When AlC₄Cs₂GaO₁₂ (space group No. 2) is calculated with HSE12, the calculated bandgap is 6.71 eV.
We ran HSE06 on the (0001) surface of InSn3 (space group P63/mmc) (10.9 Å film) and found that its calculated bandgap is 0.00 eV.
We ran r2SCAN on HfNiBi (space group Pmma) and found that its calculated bandgap is 0.00 eV.
We ran PBEsol on AgAu₂(100) surface (space group No. 63) (4.1 Å thin film) and found that its calculated bandgap is 0.00 eV.
We ran HSE06 on CaSc₄Zn₅(110) surface (space group No. 123) (7.1 Å thin film) and found that its calculated bandgap is 0.00 eV.
We ran rVV10 on CsPdRbS₂ (space group No. 44) and found that its calculated bandgap is 1.03 eV.
When C₄Ti₂VW(112̄0) surface (space group No. 160) (6.0 Å thin film) is calculated with HSE06, the calculated bandgap is 0.00 eV.
We ran N12-SX on LaFeCN (space group P4/nmm) and found that its calculated bandgap is 0.00 eV.
We ran HSE03 on BiGaPd₂Ti₂(110) surface (space group No. 122) (6.5 Å thin film) (remark: doubtful: the run may have ended in a false, metastable or unconverged electronic or spin state) and found that its calculated bandgap is 0.00 eV.
We ran HSE06 on CuLaMgZn (space group No. 216) and found that its calculated bandgap is 0.00 eV.
When the (001) surface of NpS (space group Fm-3m) (10.8 Å film) is calculated with PBEsol+SOC, the calculated bandgap is 0.00 eV.
We ran HISS on CaLaSe₂(001) surface (space group No. 141) (8.9 Å thin film) and found that its calculated bandgap is 0.00 eV.
We ran HSE06 on Au₆Ba₂In₃Tl₃ (space group No. 6) and found that its calculated bandgap is 0.00 eV.
We ran PBEsol+SOC on the (0001) surface of Co2Si3 (space group P-3m1) (18.5 Å film) and found that its calculated bandgap is 0.00 eV.
When InN₃Sc₂(010) surface (space group No. 15) (4.8 Å thin film) is calculated with HISS, the calculated bandgap is 0.87 eV.
We ran PBEsol on Br₃CaIn(110) surface (space group No. 63) (8.0 Å thin film) and found that its calculated bandgap is 2.84 eV.
When a (001) film of Ba3Pd3Cu (about 15 Å thick (on the ordered crystal's own axes), with Zn for the outermost Pd) is calculated with HSE06, the calculated bandgap is 0.00 eV.
We ran rev-vdW-DF2 on a nanosheet of 2H-MoSSe (space group No. 186) (thickness of 4 layers) and found that its calculated bandgap is 0.00 eV. Experimentally, MoSSe (Janus 1H monolayer, P3m1) has an optical gap of 1.75 eV (monolayer, 77 K, photoluminescence).
When Ag₄GeSiTe₆ (space group No. 8) is calculated with r2SCAN, the calculated bandgap is 0.00 eV.
When MgPt₆Zn (space group No. 225) is calculated with HSE06, the calculated bandgap is 0.00 eV.
When the (010) surface of TiAl2 (space group Pmmn) (3.7 Å film) is calculated with r2SCAN, the calculated bandgap is 0.00 eV.
We ran HSE06 on Pt2AuCu (space group R-3m) and found that its calculated bandgap is 0.00 eV.
We ran HSE06 on Cu2GaBSe3S (space group Pm) and found that its calculated bandgap is 0.40 eV.
We ran HSE06 on Al₃Ga₂P₂Sb₃ (space group No. 8) and found that its calculated bandgap is 0.96 eV.